With AM05, we obtain for Sr2HfMnO6 (space group No. 123) (starting from the P4/mmm structure) (remark: not the ground state; doubtful: it includes the strain energy of another functional's geometry) a ΔHf of -2.88 eV per atom. Calculations on NbMo3C2N2 (space group P3m1) with DFT-PBEsol yield a ΔHf of -0.50 eV per atom. With PET-OMat-S (machine-learned potential), we obtain for MoSeTe (space group No. 164) (remark: doubtful: it includes the strain energy of another functional's geometry) a ΔHf of -0.43 eV per atom. With revTPSS, we obtain for ReSTe (space group R3m) (remark: doubtful: it includes the strain energy of another functional's geometry) a ΔHf of 0.01 eV per atom. Calculations on NbW3S8 (space group No. 6) with PET-OMAD-S (machine-learned potential) (remark: doubtful: it includes the strain energy of another functional's geometry) yield a ΔHf of -0.77 eV per atom. With PET-OMat-S (machine-learned potential), we obtain for RbLiCuBr4 (space group I-4m2) a ΔHf of -1.07 eV per atom. With DFT-PBEsol, we obtain for CrFeRh2 (space group I4/mmm) (remark: doubtful) a ΔHf of -0.05 eV per atom. Calculations on Sr2RuNbO6 (space group C2/m) with DFT-PBEsol yield a ΔHf of -2.56 eV per atom. Calculations on Sr2CaGa3Si3H3 (space group No. 146) with PET-OMat-S+D3(BJ) (machine-learned potential) yield a ΔHf of -0.46 eV per atom. Calculations on Na2NiC2O6 (space group No. 148) with PBE+U yield a ΔHf of -1.89 eV per atom. With DFT-PBEsol, we obtain for Zn3SeTe2 (space group Imm2) a ΔHf of -0.48 eV per atom. With DFT-PBEsol, we obtain for WTi3Si4 (space group No. 25) a ΔHf of -0.47 eV per atom. With DFT-r2SCAN, we obtain for Ca2In2O5 (space group No. 46) a ΔHf of -2.38 eV per atom. Measurements on CdTiO3 (R-3) find a formation enthalpy of -1231 kJ/mol (298 K, Barin's thermochemical tables). Calculations on CdTiO3 (space group No. 62) with SevenNet-l3i5 (machine-learned potential) yield a ΔHf of -2.23 eV per atom. Calculations on HgSiNAs (space group P3m1) with DFT (LDA) yield a ΔHf of 0.08 eV per atom. With DFT-PBE, we obtain for MgSnAs2 (space group No. 46) a ΔHf of -0.09 eV per atom. Calculations on ZrMoS4 (space group No. 187) with DFT (LDA) (remark: doubtful: it includes the strain energy of another functional's geometry) yield a ΔHf of -1.22 eV per atom. With rSCAN, we obtain for Hf2W2AlC3 (space group P-3m1) (remark: doubtful: it includes the strain energy of another functional's geometry) a ΔHf of -0.43 eV per atom. Calculations on TaSrSe2 (space group No. 187) with DFT (LDA) (remark: doubtful: it includes the strain energy of another functional's geometry) yield a ΔHf of -0.75 eV per atom. With AM05, we obtain for MnFeCo3Ni3 (space group No. 99) (remark: doubtful: it includes the strain energy of another functional's geometry) a ΔHf of -0.01 eV per atom. Calculations on InAlO3 (space group No. 155) with vdW-DF-cx (remark: doubtful: it includes the strain energy of another functional's geometry) yield a ΔHf of -2.34 eV per atom. Calculations on PtCoGeSi (space group No. 26) with DFT-PBE yield a ΔHf of -0.48 eV per atom. Calculations on ordered AlSe0.75S0.25 (space group No. 156) with optB88-vdW yield a ΔHf of -0.92 eV per atom. Calculations on K2Sb4S7 (space group No. 15) with MS2 (remark: doubtful: it includes the strain energy of another functional's geometry) yield a ΔHf of -0.60 eV per atom.